DFT results

compound  symmetry  system  method  result  experiment
halite (table salt)  -  biaxially strained by +2.25% in the (110) plane, cell otherwise fixed  GW (G₀W₀@PBE)  theoretical band gap 7.82 eV  unstrained NaCl (Fm-3m): optical gap = 7.9 eV (lowest absorption peak)
monoclinic TiPdAu<sub>6</sub>  C2/m, no. 12  uniaxially strained by +2% along [100]  SevenNet-0 (machine-learned potential)  volume 17.4 Å³ per atom  -
Al5Ga3N8  C222  +0.75% uniaxial strain along [100]  HSE06  longest distance from Ga to its first shell of neighbours 2.095 Å; mean transverse strain -0.137 %  -
triclinic C<sub>14</sub>H<sub>12</sub>N<sub>2</sub>S<sub>4</sub>  P-1, no. 2  -  r²SCAN+D3(BJ)  theoretical band gap 0.88 eV  -
YGeNO2  I212121  -  PBEsol  volume 10.8 Å³ per atom  -
orthorhombic C<sub>2</sub>N<sub>2</sub>O  Cmce, no. 64  -  HSE06+D3  volume 18.0 Å³ per atom  -
tetragonal Ag<sub>7</sub>Ni<sub>2</sub>  I4/mmm, no. 139  -  PBEsol  energy of formation 0.12 eV per atom  -
hexagonal ZrCu<sub>2</sub>Sb  P6<sub>3</sub>/mmc, no. 194  -  PET-OMat-S (machine-learned potential)  lowest optical phonon at the zone centre (negative if imaginary) 49.09 cm⁻¹  -